Computed values

Crystal & Symmetry & System & Method & Remark & ω_max(Γ) [cm-1] & expt. \\
\hline
stannite CZTS & - & - & DFT (PBEsol) & without LO-TO splitting & 343 & Cu2ZnSnS4 (I-4): highest zone-centre phonon 352 cm⁻¹ (single crystal, polarised Raman scattering) \\
hexagonal BaPtZn & P6_3/mmc & +2% uniaxial strain along [11-20] & DFT (PBEsol) & without LO-TO splitting & 178 & - \\
tetragonal VRuCo2 & P4/mmm & - & DFT (r2SCAN) & without LO-TO splitting & 246 & - \\
cubic LiRhIn2 & Fm-3m & - & PET-OMAD-S (machine-learned potential) & without LO-TO splitting & 335 & - \\
TaNbCr4 & F-43m & - & hybrid DFT (HSE06) & without LO-TO splitting & 415 & - \\
TlSbF6 & C2/m & +1% biaxial strain in the (001) plane & DFT (PBEsol) & without LO-TO splitting & 610 & - \\
trigonal TiTaGaC & P-3m1 & - & DFT (PBEsol) & without LO-TO splitting & 700 & - \\
Al3B2P5 & Imm2 & - & DFT (r2SCAN) & without LO-TO splitting & 677 & - \\
trigonal Mg2Rh & P-3m1 & - & DFT (PBEsol) & without LO-TO splitting & 371 & - \\
tetragonal ScIn2Al & P4/mmm & - & optB88-vdW & without LO-TO splitting & 211 & - \\
trigonal ZrPd2P2 & P-3m1 & - & DFT (PBEsol) & without LO-TO splitting & 332 & - \\
hexagonal Ti6CN5 & P-6m2 & - & DFT (PBEsol) & without LO-TO splitting & 647 & - \\
rhombohedral AlBP2 & R3m & at 6 GPa & DFT (PBEsol) & without LO-TO splitting & 735 & - \\
PtMnTe4 & P2/m & - & rVV10 & not the ground state; without LO-TO splitting & 207 & - \\
monoclinic ZrMoS4 & Pm & +3% biaxial strain in the (001) plane, other dimensions held & r2SCAN+D3(BJ) & without LO-TO splitting & 379 & - \\
rhombohedral CsZn2BO3Cl2 & R32 & - & hybrid DFT (HSE06) & without LO-TO splitting & 1271 & - \\
monoclinic ordered K0.5Rb0.5BiS2 & C2 & - & PET-OMAD-S (machine-learned potential) & without LO-TO splitting & 274 & - \\
Cd3Zn2Se2Te3 & Imm2 & - & Stillinger-Weber (force field) & without LO-TO splitting & 305 & - \\
rhombohedral Au2CuZn4 & R-3m & - & DFT (PBEsol) & without LO-TO splitting & 187 & - \\
monoclinic HfTeSe & C2/m & at 4 GPa & rVV10 & without LO-TO splitting & 206 & - \\
orthorhombic Hf4PdZn & Cmmm & - & MACE-MPA-0 (machine-learned potential) & without LO-TO splitting & 157 & - \\
rhombohedral BaSrAgZn & R3m & - & DFT (PBEsol) & without LO-TO splitting & 157 & - \\
rhombohedral Ta4Cr & R-3m & - & MACE-MPA-0 (machine-learned potential) & without LO-TO splitting & 210 & - \\
orthorhombic La2PtCu & Amm2 & - & MACE-MPA-0 (machine-learned potential) & without LO-TO splitting & 116 & - \\